Benchmark for TbMnO3 (Pnma)

Highest zone-center phonon (calculated without LO-TO splitting)
- calculated, LAK: 610 cm⁻¹
- calculated, PET-OMat, harmonic, on a structure that the potential relaxed and DFT didn't: 570 cm⁻¹
- calculated, optB86b-vdW: 629 cm⁻¹
- calculated, r²SCAN+U, harmonic: 625 cm⁻¹
- calculated, PBE0: 682 cm⁻¹
- calculated, r²SCAN0: 700 cm⁻¹
- calculated, DFT (LDA): 617 cm⁻¹
- calculated, DFT-r2SCAN: 649 cm⁻¹
- calculated, B3LYP: 658 cm⁻¹
- calculated, DFT-PBE: 619 cm⁻¹
- calculated, DFT-HSE06: 678 cm⁻¹
- calculated, HSEsol: 695 cm⁻¹
- calculated, vdW-DF3-opt2: 629 cm⁻¹
- calculated, DFT-PBEsol: 637 cm⁻¹
- experiment: 644.4 cm⁻¹ (orthorhombic perovskite, single crystal, 300 K, far-infrared reflectivity)
- experiment: 612.2 cm⁻¹ (powder, polarized micro-Raman at room temperature)

Static dielectric constant
- calculated, DFT-PBEsol: 23.2
- calculated, PBE+U: 19.7
- calculated, r²SCAN+U and HSE06: 16.9
- calculated, r²SCAN+D3, with HSE06's ε∞: 16.9
- calculated, DFT-HSE06: 17.5
- calculated, r²SCAN, with HSE06's ε∞: 17.3
- calculated, PBE0: 17.4
- calculated, r²SCAN+D4, with HSE06's ε∞: 17.1
- calculated, DFT-PBE: 23
- calculated, BLYP: 24.2
- calculated, RPBE: 24.1
- calculated, B3LYP: 19.2
- calculated, revPBE: 23.7
- calculated, r²SCAN+U, with HSE06's ε∞: 16.9
- experiment: 17.66 (single crystal, along b, 300 K, infrared reflectivity)
- experiment: 15.91 (single crystal, along a, 5 K, infrared reflectivity)
- experiment: 20.27 (single crystal, along c, 300 K, infrared reflectivity)